{"formula": "monoclinic Rb₂K₂AuICl₂", "sg": "P2/m", "xc": "DD-RSH-CAM", "theoretical band gap [eV]": 4.59}
{"formula": "tetragonal YZnIn₅", "sg": "P4/mmm", "xc": "PET-OMAD-S (machine-learned potential)", "ΔEf [eV atom⁻¹]": -0.22}
{"formula": "orthorhombic SrGeSn₂O₆", "sg": "Imm2", "xc": "HSE06", "theoretical lowest direct band-gap energy E_dir [eV]": 3.533}
{"formula": "tetragonal RuPdAl₂", "sg": "P4/mmm", "xc": "LAK", "density of states within about 0.4 eV of the Fermi energy [states/eV per atom]": 0.218}
{"formula": "orthorhombic Ta₃OsRu₂Fe₃Zn₃", "sg": "Imm2", "xc": "HISS", "theoretical band gap [eV]": 0.00}
{"formula": "orthorhombic Ga₃AlP₃N", "sg": "Amm2", "xc": "PBEsol", "volume per atom [Å3/atom]": 17.5}
{"formula": "TiMoReS6", "sg": "Cm", "case": "at 1.5 GPa", "xc": "HISS", "theoretical band gap [eV]": 0.00}
{"formula": "PdPtH6", "sg": "R-3", "xc": "PBEsol+DMFT", "maximum dynamically screened moment of a d shell in the paramagnetic state [Bohr magnetons]": 0.011, "largest instantaneous d-shell magnetic moment [Bohr magnetons]": 0.773, "effective mass enhancement": 1.016}
{"formula": "BaTiV2O8", "sg": "C2/m", "xc": "r2SCAN", "theoretical band gap [eV]": 2.77}
{"formula": "orthorhombic HfTiGe₂O₈", "sg": "Cmm2", "xc": "LDA", "theoretical lowest direct band-gap energy E_dir [eV]": 1.689}
{"formula": "tetragonal TiNbZn₂", "sg": "P4/mmm", "case": "+2% uniaxial strain along [100]", "xc": "PET-MAD-S 1.6 (machine-learned potential)", "frequency of the lowest Γ-point optical mode (negative values denote imaginary frequencies) [1/cm]": 153.5}
{"formula": "tetragonal HfW₅Ga₂", "sg": "P-4m2", "xc": "PET-OMat-S (machine-learned potential)", "ΔEf [eV atom⁻¹]": 0.08}
{"formula": "monoclinic Sn₃Ge₃Se₃STe₂", "sg": "Cm", "xc": "PBEsol", "volume per atom [Å3/atom]": 25.3}
{"formula": "chalcopyrite silver aluminum sulfide", "case": "at 1.5 GPa", "xc": "PBEsol", "frequency of the lowest Γ-point optical mode (negative values denote imaginary frequencies) [1/cm]": 29.72, "average high-frequency dielectric constant": 6.176, "zero-frequency electronic refractive index (directional average)": 2.485, "ne − no": -0.074, "experimental value": "AgAlS2 (chalcopyrite, I-42d) at ambient pressure: refractive index = 2.3"}
{"formula": "monoclinic Ba₂Fe₂Rh₂SbAs₃", "sg": "C2", "xc": "PBEsol", "remark": "without LO-TO splitting", "highest Γ-point phonon frequency [1/cm]": 288}
{"formula": "tetragonal TaWN", "sg": "P4/nmm", "xc": "TPSS", "volume per atom [Å3/atom]": 12.5}
{"formula": "β-silver aluminate", "case": "+3% uniaxial strain along [001]", "xc": "r2SCAN", "remark": "without LO-TO splitting", "highest Γ-point phonon frequency [1/cm]": 853, "experimental value": "unstrained AgAlO2 (3-layer polytype, R-3m): highest zone-centre phonon = 711 cm⁻¹ (powder, Raman)"}
{"formula": "cubic niobium monoxide (NbO)", "sg": "Pm-3m", "case": "+1% biaxial strain in the (110) plane", "xc": "SevenNet-0 (machine-learned potential)", "remark": "without LO-TO splitting", "highest Γ-point phonon frequency [1/cm]": 376}
{"formula": "NiSe", "sg": "R-3m", "case": "on the lattice of NiTe", "xc": "PBEsol+DMFT", "maximum dynamically screened moment of a d shell in the paramagnetic state [Bohr magnetons]": 0.128, "largest instantaneous d-shell magnetic moment [Bohr magnetons]": 1.084, "effective mass enhancement": 1.379}
{"formula": "monoclinic Ga₂FeAsS₃", "sg": "Cm", "xc": "SevenNet-0 (machine-learned potential)", "remark": "not the ground state", "frequency of the lowest Γ-point optical mode (negative values denote imaginary frequencies) [1/cm]": 53.79}
{"formula": "cubic BaCaZnIn", "sg": "F-43m", "xc": "PBEsol", "θD from elastic constants [K]": 195.1}
{"formula": "orthorhombic In₄AuSb₅", "sg": "Imm2", "case": "on the lattice of In4GaSb5", "xc": "HSE06", "theoretical band gap [eV]": 0.00}
{"formula": "Mg8Cu2AlZn", "sg": "P422", "case": "+1% uniaxial strain along [001]", "xc": "HSE06", "density of states within about 0.4 eV of the Fermi energy [states/eV per atom]": 0.315}
{"formula": "hexagonal Zr₆CoSe₂", "sg": "P-62m", "xc": "mBEEF", "ΔEf [eV atom⁻¹]": -0.74}